At the PBEsol level, tetragonal C2SiTi (space group #115) (under biaxial strain of -1.6% in the (110) plane) shows a lattice constant a of 3.186 Å, a lattice constant c of 4.533 Å, a density of 3.609 g/cm³, a mean distance to the nearest neighbour of 1.930 Å, a shortest distance from C to its first shell of neighbours of 1.903 Å and a longest distance from C to its first shell of neighbours of 2.010 Å. According to PBEsol, rhombohedral BeSe2Zn (space group #160) (under biaxial strain of +1% in the (0001) plane) has a lattice constant a of 3.844 Å, a lattice constant c of 18.63 Å, a density of 4.855 g/cm³, a mean distance to the nearest neighbour of 2.284 Å, a shortest distance from Be to its first shell of neighbours of 2.209 Å and a longest distance from Be to its first shell of neighbours of 2.315 Å. According to PBEsol, delafossite AgInO2 (space group R-3m) (at 4 GPa) has a lattice constant a of 3.230 Å, a lattice constant c of 18.76 Å, a density of 7.486 g/cm³, a mean distance to the nearest neighbour of 2.075 Å, a shortest distance from O to its first shell of neighbours of 2.049 Å and a longest distance from O to its first shell of neighbours of 2.154 Å. As measured, AgInO2 (3-layer polytype, R-3m) at ambient pressure has a = 3.277, c = 18.887 Å (powder XRD). According to PBEsol, trigonal BeS2Zn (space group #156) has a lattice constant a of 3.594 Å, a lattice constant c of 5.955 Å, a density of 3.453 g/cm³, a mean distance to the nearest neighbour of 2.155 Å, a shortest distance from Zn to its first shell of neighbours of 2.270 Å and a longest distance from Zn to its first shell of neighbours of 2.301 Å. At the PBEsol level, w-BN (space group #186) shows a lattice constant a of 2.542 Å, a lattice constant c of 4.205 Å, a density of 3.501 g/cm³, a mean distance to the nearest neighbour of 1.560 Å and a mean distance from N to its 4 nearest neighbours of 1.564 Å. In experiments on BN (P63mc), a = 2.55, c = 4.213 Å (w-BN, 298 K, X-ray structural analysis) and the density is 3.48 g/cm³ (wurtzite, 300 K). According to PBEsol, antifluorite Be2C (uniaxial strain ε = +0.8% along [111]) has a lattice constant a of 4.319 Å, a density of 2.477 g/cm³, a mean distance to the nearest neighbour of 1.866 Å, a shortest distance from C to its first shell of neighbours of 1.866 Å, a longest distance from C to its first shell of neighbours of 1.882 Å and a mean transverse strain of -0.093 %. In experiments on unstrained Be2C (CaF2 type, Fm-3m), a = 4.33 Å. In experiments on unstrained Be2C (Fm-3m), the density is 2.44 g/cm³ (given as specific gravity). At the PBEsol level, beta-F2Pb (P = 10 GPa) shows a lattice constant a of 5.694 Å, a density of 8.820 g/cm³, a mean distance to the nearest neighbour of 2.466 Å, a shortest distance from F to its first shell of neighbours of 2.466 Å, a longest distance from F to its first shell of neighbours of 2.466 Å and a change in volume of -9.720 %. In experiments on F2Pb (fluorite, Fm-3m) at ambient pressure, the density is 7.74 g/cm³ (single crystal, 296.55 K). In experiments on F2Pb (β, fluorite, Fm-3m) at ambient pressure, a = 5.94 Å. At the PBEsol level, NiAs-type PV shows a lattice constant a of 3.083 Å, a lattice constant c of 6.252 Å, a density of 5.285 g/cm³ and a mean distance to the nearest neighbour of 2.369 Å. Experiment gives it a = 3.18, c = 6.22 Å (powder X-ray diffraction) and a density of 4.7 g/cm³ (NiAs type, 298 K). At the PBEsol level, tetragonal C2NbTi (space group #123) shows a lattice constant a of 3.102 Å, a lattice constant c of 4.363 Å, a density of 6.518 g/cm³ and a mean distance to the nearest neighbour of 2.182 Å. According to PBEsol, rutile SnO2 (space group P42/mnm) (started as rutile) has a lattice constant a of 4.773 Å, a lattice constant c of 3.217 Å, a density of 6.830 g/cm³, a mean distance to the nearest neighbour of 2.067 Å and a shortest distance from Sn to another atom of 2.067 Å. Experiment gives it a = 4.738, c = 3.188 Å (rutile, 299 K, X-ray diffraction) and a density of 7 g/cm³ (288 to 298 K). According to PBEsol, trigonal C3HfVW (space group #156) has a lattice constant a of 3.093 Å, a lattice constant c of 7.490 Å, a density of 12.02 g/cm³ and a mean distance to the nearest neighbour of 2.152 Å. At the PBEsol level, ScAlN2 (space group R-3m) shows a lattice constant a of 3.032 Å, a lattice constant c of 14.68 Å, a density of 4.261 g/cm³, a mean distance to the nearest neighbour of 2.111 Å, a shortest distance from Sc to its first shell of neighbours of 2.189 Å and a longest distance from Sc to its first shell of neighbours of 2.189 Å. According to PBEsol, Mg2Si (space group Fm-3m) has a lattice constant a of 6.325 Å, a density of 2.014 g/cm³, a mean distance to the nearest neighbour of 2.739 Å and a mean distance from Si to its 8 nearest neighbours of 2.739 Å. In experiments on it, a = 6.39 Å (β, cubic, precipitate phase in Al-Mg-Si alloys) and the density is 1.94 g/cm³ (300 K). At the PBEsol level, wurtzite BeO (under biaxial strain of -0.5% in the (0001) plane) shows a lattice constant a of 2.681 Å, a lattice constant c of 4.384 Å, a density of 3.043 g/cm³, a mean distance to the nearest neighbour of 1.639 Å, a shortest distance from O to its first shell of neighbours of 1.639 Å and a longest distance from O to its first shell of neighbours of 1.653 Å. As measured, unstrained BeO (P63mc) has a density of 3.01 g/cm³ (theoretical density). As measured, unstrained BeO (alpha, P63mc) has a = 2.698, c = 4.377 Å (298 K). According to PBEsol, orthorhombic C4NbTa3 (space group #65) has a lattice constant a of 6.287 Å, a lattice constant b of 8.875 Å, a lattice constant c of 3.143 Å, a density of 12.95 g/cm³ and a mean distance to the nearest neighbour of 2.214 Å. At the r2SCAN level, A15 V3Si (space group Pm-3n) (at 12 GPa) shows a lattice constant a of 4.596 Å, a density of 6.189 g/cm³, a mean distance to the nearest neighbour of 2.366 Å, a shortest distance from V to its first shell of neighbours of 2.298 Å, a longest distance from V to its first shell of neighbours of 2.814 Å and a change in volume of -5.153 %. In the lab, V3Si (A15 cubic, Pm-3n) at ambient pressure shows a = 4.724 Å (300 K, powder XRD). In the lab, V3Si (A15, Pm-3n) at ambient pressure shows a density of 5.67 g/cm³ (fast-neutron irradiated, hydrostatic weighing). At the PBEsol level, cubic RuSe2 (space group #205) shows a lattice constant a of 5.919 Å, a density of 8.296 g/cm³, a mean distance to the nearest neighbour of 2.461 Å, a shortest distance from Ru to its first shell of neighbours of 2.461 Å and a longest distance from Ru to its first shell of neighbours of 2.461 Å. When it is measured, a = 5.921 Å (pyrite) and the density is 8.25 g/cm³ (pyrite). At the PBEsol level, rhombohedral CY2 (space group #166) (uniaxial strain ε = +3% along [0001]) shows a lattice constant a of 3.552 Å, a lattice constant c of 18.81 Å, a density of 4.600 g/cm³, a mean distance to the nearest neighbour of 2.453 Å, a shortest distance from C to its first shell of neighbours of 2.453 Å and a longest distance from C to its first shell of neighbours of 2.453 Å. Experiment gives unstrained CY2 (anti-CdCl2 type, R-3m) a = 3.617, c = 17.96 Å. According to PBEsol, smithsonite (CO3Zn) (space group #167) (P = 10 GPa) has a lattice constant a of 4.596 Å, a lattice constant c of 14.29 Å, a density of 4.778 g/cm³, a mean distance to the nearest neighbour of 1.437 Å, a shortest distance from Zn to its first shell of neighbours of 2.051 Å and a longest distance from Zn to its first shell of neighbours of 2.051 Å. In experiments on CO3Zn (smithsonite, R-3c) at ambient pressure, a = 4.653 Å. In experiments on CO3Zn (trigonal, R-3c) at ambient pressure, the density is 4.44 g/cm³ (298 K). At the PBEsol level, rock-salt RbF (space group Fm-3m) (at 2 GPa) shows a lattice constant a of 5.496 Å, a density of 4.179 g/cm³, a mean distance to the nearest neighbour of 2.748 Å, a shortest distance from F to its first shell of neighbours of 2.748 Å, a longest distance from F to its first shell of neighbours of 2.748 Å and a change in volume of -5.920 %. Experiment gives RbF (NaCl structure, Fm-3m) at ambient pressure a = 5.63 Å (x-ray diffraction). Experiment gives RbF (rock salt, Fm-3m) at ambient pressure a density of 3.843 g/cm³ (300 K, X-ray density). At the PBEsol level, rock-salt CsF (space group #225) shows a lattice constant a of 5.957 Å, a density of 4.773 g/cm³, a mean distance to the nearest neighbour of 2.979 Å and a mean distance from F to its 6 nearest neighbours of 2.979 Å. In the lab, CsF (Fm-3m) shows a = 6.02 Å (293 K) and a density of 4.64 g/cm³ (single crystal). According to r2SCAN, cubic HgTe (space group #216) (P = 8 GPa) has a lattice constant a of 6.278 Å, a density of 8.810 g/cm³, a mean distance to the nearest neighbour of 2.718 Å, a shortest distance from Te to its first shell of neighbours of 2.718 Å, a longest distance from Te to its first shell of neighbours of 2.718 Å and a change in volume of -13.07 %. In experiments on HgTe (F-43m) at ambient pressure, the density is 8.17 g/cm³. In experiments on HgTe (zinc-blende, F-43m) at ambient pressure, a = 6.461 Å. According to PBEsol, geikielite (MgTiO3) (space group R-3) has a lattice constant a of 5.050 Å, a lattice constant c of 13.85 Å, a density of 3.913 g/cm³, a mean distance to the nearest neighbour of 1.901 Å, a shortest distance from Ti to its first shell of neighbours of 1.865 Å and a longest distance from Ti to its first shell of neighbours of 2.095 Å. Experimentally, MgTiO3 (R-3) has a = 5.054, c = 13.898 Å (geikielite, ilmenite type, 299 K, X-ray diffraction) and a density of 4 g/cm³ (hexagonal, approximate). According to PBEsol, rhombohedral AlCu (space group #166) has a lattice constant a of 2.748 Å, a lattice constant c of 12.22 Å, a density of 5.643 g/cm³ and a mean distance to the nearest neighbour of 2.582 Å. As measured, AlCu (body-centered orthorhombic) has a density of 5.13 g/cm³. At the PBEsol level, marcasite-type RuAs2 (space group Pnnm) (at 4 GPa) shows a lattice constant a of 5.404 Å, a lattice constant b of 6.137 Å, a lattice constant c of 2.939 Å, a density of 8.548 g/cm³, a mean distance to the nearest neighbour of 2.419 Å and a shortest distance from As to its first shell of neighbours of 2.419 Å. Experimentally, RuAs2 (Pnnm) has a = 5.41, b = 6.17 Å (on the paper's own axes). Experimentally, RuAs2 (marcasite, Pnnm) at ambient pressure has a density of 8.25 g/cm³ (from X-ray cell). At the PBEsol level, ClK (P = 4 GPa) shows a lattice constant a of 5.946 Å, a density of 2.356 g/cm³, a mean distance to the nearest neighbour of 2.973 Å, a shortest distance from K to its first shell of neighbours of 2.973 Å, a longest distance from K to its first shell of neighbours of 2.973 Å and a change in volume of -13.79 %. Experimentally, ClK (Fm-3m) at ambient pressure has a = 6.28 Å (298 K, x-ray diffraction). Experimentally, ClK (sylvine, Fm-3m) at ambient pressure has a density of 1984 kg/m³. At the PBEsol level, TiMoC (space group P3m1) shows a lattice constant a of 2.986 Å, a lattice constant c of 4.776 Å, a density of 7.015 g/cm³ and a mean distance to the nearest neighbour of 2.100 Å. According to r2SCAN, tetragonal HgNa2O2 (space group #139) has a lattice constant a of 3.381 Å, a lattice constant c of 13.35 Å, a density of 6.060 g/cm³ and a mean distance to the nearest neighbour of 2.119 Å. Experiment gives it a = 3.413, c = 13.3 Å (diffraction). According to PBEsol, B2 RuTi (space group #221) (P = 3 GPa) has a lattice constant a of 3.032 Å, a density of 8.876 g/cm³, a mean distance to the nearest neighbour of 2.626 Å, a shortest distance from Ti to its first shell of neighbours of 2.626 Å, a longest distance from Ti to its first shell of neighbours of 2.626 Å and a change in volume of -1.238 %. In experiments on RuTi (Pm-3m) at ambient pressure, a = 3.06 Å. At the r2SCAN level, tetragonal NiP4Si3 (space group #121) (under biaxial strain of +1% in the (001) plane) shows a lattice constant a of 5.215 Å, a lattice constant c of 10.27 Å, a density of 3.174 g/cm³, a mean distance to the nearest neighbour of 2.202 Å, a shortest distance from Ni to its first shell of neighbours of 2.157 Å and a longest distance from Ni to its first shell of neighbours of 2.157 Å. Measurements on unstrained NiP4Si3 (tetragonal famatinite type, I-42m) find a = 5.155, c = 10.345 Å (300 K, powder XRD). According to PBEsol, half-Heusler LiNZn has a lattice constant a of 4.859 Å, a density of 4.998 g/cm³, a mean distance to the nearest neighbour of 2.104 Å and a mean distance from N to its 8 nearest neighbours of 2.104 Å. As measured, it has a = 4.877 Å (C1_b, ordered) and a density of 4.61 g/cm³ (antifluorite type). According to PBEsol, W (space group Im-3m) (-1% biaxial strain in the (111) plane) has a lattice constant a of 3.143 Å, a density of 19.67 g/cm³, a mean distance to the nearest neighbour of 2.710 Å, a shortest distance from W to its first shell of neighbours of 2.710 Å, a longest distance from W to its first shell of neighbours of 2.757 Å and a strain normal to the (111) plane of 0.920 %. When unstrained W (Im-3m) is measured, the density is 19.3 g/cm³ (bulk). When unstrained W (bcc, Im-3m) is measured, a = 3.165 Å (298 K).